Calculations on a 2D sheet of ordered GeS0.25Se0.25Te0.5 (+3% biaxial strain in its plane) with HSE06@PBE yield a calculated smallest direct gap of 1.092 eV.
Calculations on hexagonal perovskite CsMgCl$_3$ with r2SCAN+D4 yield a calculated smallest direct gap of 5.883 eV. As measured, CsMgCl3 (P63/mmc) has a band gap of 8.5 eV.
Calculations on MgSnN2 (space group I-42d) with GGA-PBEsol yield a calculated smallest direct gap of 1.032 eV. When MgSnN2 (alloy, Fm-3m) is measured, the band gap is 2.3 eV.
Calculations on Li$_4$YTaO$_6$ (space group C2) with PBE0@PBE yield a calculated smallest direct gap of 6.593 eV.
With PBE0@PBE, we obtain for CsCdF2I (space group Pmmm) (-1% biaxial strain in the (001) plane) a calculated smallest direct gap of 4.016 eV.
Calculations on InGaP$_2$ (space group P3m1) (pressure: 6 GPa) with GW (G0W0 from PBE) yield a calculated smallest direct gap of 1.581 eV. Experimentally, Ga0.5In0.5P (alloy, F-43m) at ambient pressure has a band gap of 1.9 eV (298 K, direct, random alloy (disordered Ga/In)).
Calculations on stishovite (SiO$_2$) (space group P4$_2$/mnm) with r²SCAN yield a calculated smallest direct gap of 5.951 eV. In the lab, SiO2 (P42/mnm) shows an optical gap of 8.75 eV (single crystal, 290 K, optical absorption threshold).
With HSEsol, we obtain for InAlO3 (space group R32) a calculated smallest direct gap of 4.481 eV.